Computed values

According to HSE03, a free-standing 2D crystal of HfTiS<sub>2</sub>Se<sub>2</sub> (biaxial in-plane strain ε = -1.6%) has a calculated smallest direct gap of 0.519 eV.

At the PBEsol level, rutile WO<sub>2</sub> (P4<sub>2</sub>/mnm) shows a volume of 10.9 Å³/atom. Experimentally, WO2 (P21/c) has a volume of 11.09 Å³/atom (diffraction).

According to PBEsol, Ga3AlO6 (Cm) (+2% uniaxial strain along [010]) has an energy relative to the unstrained cell of 3.344 meV/atom and a uniaxial stress, positive in tension of 5.393 GPa.

According to PBE, AgZr2 (Cmmm) has a formation energy of 0.05 eV/atom.